First-principles data

cubic CoCs2H6K (Fm-3m, No. 225) by HSE06 hybrid DFT -> computed band gap 4.1 eV
YAgOSe (P4/nmm) by MACE-MPA-0 (machine-learned potential) (remark: without LO-TO splitting) -> highest Γ-point phonon frequency 433 cm-1
Ba2BiSbO6 (R-3) by DFT-LDA -> computed minimum direct band gap 2.779 eV
B19 MoRh by PET-OMAD-S (machine-learned potential) (remark: without LO-TO splitting) -> highest Γ-point phonon frequency 211 cm-1
trigonal Bi2P2TiZr3 (P3m1, No. 156) by GGA-PBEsol -> K_0 116 GPa
hexagonal MoNbS2Se2 (P-6m2, No. 187) by HSE06 hybrid DFT -> computed band gap 0.0 eV
tetragonal CdNiPtZn (I-4m2, No. 119) by rSCAN -> near-Fermi-level density of states (DOS, window half-width ≈ 0.2 eV) 0.327 states/eV per atom, avg. Fermi velocity v_F 8.079 10⁵ m/s
MgV2S2O4 (C2/m) by GGA-PBEsol -> mean clamped-ion dielectric constant 5.979, orientationally averaged refractive index in the long-wavelength limit 2.445
sphalerite-type cadmium(II) selenide, uniaxial strain ε = +2% along [110] by WC -> computed band gap 0.4 eV [experiment: unstrained CdSe (zincblende, F-43m): band gap 1.7 eV (300 K)]
trigonal AgScSe2 (P3m1, No. 156) by TPSSh -> computed band gap 1.8 eV
rhombohedral ordered Ge0.5Si0.5C (R3m, No. 160), uniaxial strain ε = +1% along [0001] by SOGGA11 -> average volume per atom 12 Å3/atom
cubic AlCoCuIr (F-43m, No. 216) by HISS -> average volume per atom 13 Å3/atom
orthorhombic SrZnO2 (strontium zincate) (Cmcm, No. 63), lattice fixed to that of BaZnO2 by B1WC -> computed minimum direct band gap 2.886 eV [experiment: SrZnO2 (Pnma): band gap 3.95 eV (nanostructure, optical absorption edge)]
tetragonal CoMn2Zn (P4mm, No. 99), under 5 GPa pressure by DFT-LDA -> computed band gap 0.0 eV
Hg3PClI2 (Pm) by SCAN+rVV10 -> computed band gap 1.0 eV
orthorhombic CaCuLa (Cmcm, No. 63), lattice fixed to that of CaLaNi by optB86b-vdW -> computed band gap 0.0 eV
monoclinic Se2SnZn (Cm, No. 8) by HSE06 hybrid DFT -> frequency of the lowest Γ-point optical mode (negative values denote imaginary frequencies) 47.52 cm-1
tetragonal Mn2Sc3Zn (P4/mmm, No. 123) by HSE06 hybrid DFT (remark: doubtful) -> single-crystal elastic constant C44 73.69 GPa, isotropic Poisson ratio (VRH) 0.231, polycrystalline P-wave velocity 5.383 km s⁻¹, v_t (polycrystal) 3.183 km s⁻¹, Θ_D (elastic) 385.5 K
tetragonal Cl2Cs2K2O (I4/mmm, No. 139) by GGA-PBEsol -> static k value 10
monoclinic Cd2Hg2Se5Zn (Cm, No. 8), (001) in-plane biaxial strain of +0.75% by HSE06 hybrid DFT -> average volume per atom 28 Å3/atom
monoclinic Co6Sc4TiV (C2/m, No. 12) by r2SCAN+rVV10 (remark: doubtful) -> average volume per atom 14 Å3/atom
cubic ordered Sr0.75Ca0.25O (Pm-3m, No. 221) by GGA-PBEsol -> average volume per atom 16 Å3/atom
monoclinic C4CaN4S4Sn (C2, No. 5) by PET-OMAD-S (machine-learned potential) -> arithmetic mean of the Voigt and Reuss shear moduli 15.32 GPa, Young's modulus E in the Hill approximation 39.05 GPa, isotropic Poisson ratio (VRH) 0.274, polycrystalline P-wave velocity 4.257 km s⁻¹, v_t (polycrystal) 2.374 km s⁻¹, Θ_D (elastic) 305.7 K
trigonal BeMgS4Zn2 (P3m1, No. 156) by HSE06 hybrid DFT -> frequency of the lowest Γ-point optical mode (negative values denote imaginary frequencies) 59.02 cm-1